Computed values

FeCoB2 in Amm2, No. 38 / PBEsol / lattice constant a: 3.001 Å / lattice parameter b: 2.830 Å / c: 7.256 Å / density: 7.351 g/cm^3 / average nearest-neighbour interatomic distance: 1.959 Å
NiPdIn2 in Pmmm, No. 47, ordered variant in P4/mmm / r²SCAN / lattice constant a: 3.253 Å / lattice parameter b: 4.490 Å / c: 13.46 Å / density: 10.01 g/cm^3 / average nearest-neighbour interatomic distance: 2.771 Å
Zr4NO in I41md, -3% uniaxial strain along [001] / r²SCAN / lattice constant a: 7.701 Å / c: 6.394 Å / density: 6.918 g/cm^3 / average nearest-neighbour interatomic distance: 2.245 Å / minimum first-shell distance around N: 2.240 Å / distance from N to its farthest first-shell neighbor: 2.254 Å
LuYTl6 in P4/mmm, No. 123 / r²SCAN / lattice constant a: 4.715 Å / c: 9.420 Å / density: 11.82 g/cm^3 / average nearest-neighbour interatomic distance: 3.318 Å / minimum first-shell distance around Lu: 3.313 Å / distance from Lu to its farthest first-shell neighbor: 3.334 Å
CH6F6N3As in R-3m, at 4.5 GPa / r2SCAN+D3(BJ) / lattice constant a: 8.066 Å / c: 14.67 Å / density: 3.002 g/cm^3 / relative volume variation: -13.91 %
C2Cl16Si6 in P-1, No. 2, 3 GPa / r2SCAN+D3(BJ) / lattice constant a: 8.089 Å / lattice parameter b: 8.475 Å / c: 8.616 Å / density: 2.489 g/cm^3 / average nearest-neighbour interatomic distance: 1.974 Å / minimum first-shell distance around Cl: 2.007 Å
simple cubic Si / PBEsol / lattice constant a: 2.517 Å / density: 2.924 g/cm^3 / average nearest-neighbour interatomic distance: 2.517 Å / minimum first-shell distance around Si: 2.517 Å / distance from Si to its farthest first-shell neighbor: 2.517 Å; vs measured: Si (cubic, Fd-3m): density = 2.33 g/cm³ (298 K)
UReB3 in P63/mmc, +0.8% uniaxial strain along [11-20] / r²SCAN / lattice constant a: 5.066 Å / c: 5.089 Å / density: 13.35 g/cm^3 / average nearest-neighbour interatomic distance: 2.012 Å / minimum first-shell distance around B: 1.726 Å / distance from B to its farthest first-shell neighbor: 1.731 Å; vs measured: unstrained UReB3 (P63/mmc): a = 5.083, c = 5.095 Å (diffraction)
Ti2Co2Cu2GaAl in P-4m2, No. 115 / r²SCAN / lattice constant a: 4.152 Å / c: 5.885 Å / density: 7.159 g/cm^3 / average nearest-neighbour interatomic distance: 2.539 Å
FePtNi14 in Amm2, No. 38 / PBEsol / lattice constant a: 8.093 Å / lattice parameter b: 4.972 Å / c: 8.591 Å / density: 10.30 g/cm^3 / average nearest-neighbour interatomic distance: 2.453 Å / minimum first-shell distance around Fe: 2.474 Å
NbNi7 in P-6m2, No. 187 / r²SCAN / lattice constant a: 5.048 Å / c: 4.077 Å / density: 9.299 g/cm^3 / average nearest-neighbour interatomic distance: 2.475 Å
HfMo2SnS8 in P2/m, No. 10, 4 GPa / r2SCAN+rVV10 / lattice constant a: 5.912 Å / lattice parameter b: 3.419 Å / c: 11.12 Å / density: 5.508 g/cm^3 / average nearest-neighbour interatomic distance: 2.465 Å / mean bond length between the Hf site and its 6 nearest neighbours: 2.492 Å
Ag3Cu3Sn2 in R3m, No. 160, 1.5 GPa / r²SCAN / lattice constant a: 4.514 Å / c: 22.17 Å / density: 9.569 g/cm^3 / average nearest-neighbour interatomic distance: 2.712 Å / minimum first-shell distance around Ag: 2.661 Å / distance from Ag to its farthest first-shell neighbor: 3.320 Å
NbSnPtSe6 in R3, at 1 GPa / r2SCAN+D3(BJ) / lattice constant a: 6.519 Å / c: 17.27 Å / density: 6.902 g/cm^3 / average nearest-neighbour interatomic distance: 2.534 Å / mean bond length between the Nb site and its 6 nearest neighbours: 2.603 Å
SnMoO4 in I4_1md, No. 109 / r²SCAN / lattice constant a: 6.648 Å / c: 6.423 Å / density: 6.521 g/cm^3 / average nearest-neighbour interatomic distance: 2.025 Å
D022 NbPd3 / r²SCAN / lattice constant a: 3.904 Å / c: 8.034 Å / density: 11.18 g/cm^3 / average nearest-neighbour interatomic distance: 2.760 Å; vs measured: a = 3.87, c = 7.96 Å (diffraction)
CoPt2Ni5 in I4/mmm, No. 139, uniaxial [001] strain of -1.5% / PBEsol / lattice constant a: 3.717 Å / c: 13.50 Å / density: 13.22 g/cm^3 / average nearest-neighbour interatomic distance: 2.464 Å / minimum first-shell distance around Pt: 2.595 Å / distance from Pt to its farthest first-shell neighbor: 2.628 Å
TiNi2Pt in P4/mmm, No. 123, (001) biaxial strain, ε = -3% / r²SCAN / lattice constant a: 3.599 Å / c: 3.803 Å / density: 12.14 g/cm^3 / average nearest-neighbour interatomic distance: 2.545 Å / minimum first-shell distance around Ti: 2.545 Å / distance from Ti to its farthest first-shell neighbor: 2.618 Å
Co2Pt in C2/m, no spin / PBEsol / lattice constant a: 8.002 Å / lattice parameter b: 3.613 Å / c: 5.088 Å / density: 14.84 g/cm^3 / average nearest-neighbour interatomic distance: 2.497 Å
P3Cl14Br in I4/m / HSE06 / lattice constant a: 9.031 Å / c: 12.58 Å / density: 2.166 g/cm^3 / average nearest-neighbour interatomic distance: 2.111 Å
C2H6Cl5SeTa in Cmc2_1, No. 36, (001) biaxial strain, ε = +2% / HSE06+D3 / lattice constant a: 8.332 Å / lattice parameter b: 12.34 Å / c: 10.77 Å / density: 2.802 g/cm^3 / average nearest-neighbour interatomic distance: 1.633 Å / minimum first-shell distance around Cl: 2.289 Å
YScIn2N4 in R3m, No. 160 / r²SCAN / lattice constant a: 3.329 Å / c: 64.27 Å / density: 6.775 g/cm^3 / average nearest-neighbour interatomic distance: 2.324 Å
Ca6Mg2CN in P4/mmm, No. 123, 0.5 GPa / r²SCAN / lattice constant a: 5.071 Å / c: 10.10 Å / density: 2.015 g/cm^3 / average nearest-neighbour interatomic distance: 2.719 Å / minimum first-shell distance around Mg: 3.568 Å / distance from Mg to its farthest first-shell neighbor: 3.588 Å
CdHg3S2Te2 in R3m, No. 160 / r²SCAN / lattice constant a: 4.422 Å / c: 43.41 Å / density: 7.004 g/cm^3 / average nearest-neighbour interatomic distance: 2.659 Å / minimum first-shell distance around Hg: 2.548 Å / distance from Hg to its farthest first-shell neighbor: 2.844 Å